## FeSr3Na3As4 (space group P63mc)
DFT-r2SCAN results
average volume per atom: 27 Å³/atom

## V2RbOTe2 (space group P4/mmm)
DFT-r2SCAN results
average volume per atom: 24 Å³/atom

## rhenium pentafluoride (ReF5) (space group I4/m)
DFT-r2SCAN results
average volume per atom: 14 Å³/atom

## In2Pd3NiY2 (space group P-4m2)
DFT-r2SCAN results
average volume per atom: 19 Å³/atom

## double perovskite WCdBa2O6
PBE0 results
average volume per atom: 15 Å³/atom

## GaPd (space group Pm-3m)
DFT-r2SCAN results
average volume per atom: 15 Å³/atom
observed: GaPd (P213): volume = 14.68 Å³/atom (295 K, diffraction)

## Cs2Pd3Se5 (space group R-3m)
HSEsol results
average volume per atom: 29 Å³/atom

## Bi2Sn3Pt4 (space group P63/mmc)
DFT-r2SCAN results
average volume per atom: 24 Å³/atom

## YBH4Br2 (space group Imm2)
r2SCAN+rVV10 results
average volume per atom: 17 Å³/atom

## CdNa2Se2 (space group Pnma)
r2SCAN+rVV10 results
average volume per atom: 24 Å³/atom

## MgInGaTe4 (space group I-4)
HSEsol results
average volume per atom: 33 Å³/atom

## Hf2Si2AsTe (space group P4/nmm), no spin
DFT-r2SCAN results
average volume per atom: 19 Å³/atom